| formula | space group | case | method | remark | theoretical band gap [eV] | experiment |
|---|---|---|---|---|---|---|
| Sc3Y2AlN6 | C2/m | - | WC | doubtful: the gap is so narrow that the bands may be crossed or inverted | 0.13 | - |
| wurtzite ZnS | - | - | PBEsol+D3(BJ) | - | 2.07 | band gap = 3.89 eV (2H) |
| CaCuP (calcium copper phosphide) | P6<sub>3</sub>/mmc | under biaxial strain of +1% in the (0001) plane | vdW-DF-cx | - | 0.00 | CaCuP (hexagonal, planar Cu-P sheets, P63/mmc): band gap = 0.9 eV (film, optical transmission and reflection) |
| HfZn<sub>3</sub> intermetallic | P6<sub>3</sub>/mmc | - | r²SCAN | - | 0.00 | - |
| TaZrW<sub>2</sub> intermetallic | P2/m | - | GGA-PBEsol | - | 0.00 | - |
| SrFCl | F-43m | - | revTPSS | - | 6.50 | - |
| WMoTe4 | P-6m2 | - | DFT-LDA | - | 0.68 | - |
| BiMnO3 | C2/m | - | HSE | - | 0.00 | BiMnO3 (monoclinic distorted perovskite, C2/c): band gap = 0.9 eV (powder, soft X-ray emission and absorption) |
| V<sub>2</sub>H (vanadium hydride) | I4<sub>1</sub>/amd | - | r²SCAN | - | 0.00 | VH0.5 (alloy): band gap = 0 eV (a metal, no gap) |
| BaSnO<sub>2</sub> (barium tin oxide) | R3m | - | GGA-PBE | - | 1.79 | - |
| alpha-BiB<sub>3</sub>O<sub>6</sub> | C2 | - | HSE | - | 5.26 | band gap = 4.55 eV (single crystal) |
| ZrCo<sub>6</sub>SiGe<sub>5</sub> | P6mm | under biaxial strain of +1.5% in the (0001) plane | DFT-LDA | - | 0.00 | - |
| InAlSb2 | I-42d | - | HSE | - | 1.24 | - |
| Al<sub>3</sub>Ga<sub>3</sub>P<sub>5</sub>As | Pmm2 | +1% axial strain along [100] at fixed cross-section | GGA-PBE | - | 1.40 | - |
| Zn<sub>4</sub>SSe<sub>2</sub>Te | Cm | - | HSE03 | - | 1.87 | - |
| 27R-SiC | - | +4.5% axial strain along [0001] at fixed cross-section | HSE | - | 2.72 | unstrained SiC (2H, P63mc): band gap = 3.33 eV (indirect) |
| HfVTiO6 | P3m1 | at 10 GPa | GGA-PBEsol | - | 0.00 | - |
| ReTe<sub>2</sub> (rhenium telluride) | - | 2D slab | PW91 | - | 0.00 | - |
| LiYInP2 | Pmmm | - | GGA-PBE | - | 0.00 | - |
| scheelite-type MoSrO<sub>4</sub> | I4<sub>1</sub>/a | - | HSEsol | - | 5.14 | - |
| PbCdSSe | R3m | at 1 GPa | GGA-PBEsol | - | 0.47 | - |
| LuTlPI | R3m | -3.6% biaxial strain in the (0001) plane | HSE06@PBE | doubtful: the step to a band edge, which was taken from another method's bands, may not hold here | 2.47 | - |
| Mg<sub>2</sub>HgIn<sub>2</sub>Pb intermetallic | Pm | under biaxial strain of -1% in the (010) plane | GGA-PBE | - | 0.00 | - |
| HfZrO<sub>4</sub> (hafnium zirconium oxide) | Pmmn | under biaxial strain of +2.4% in the (001) plane | HSE06@PBE | - | 5.77 | - |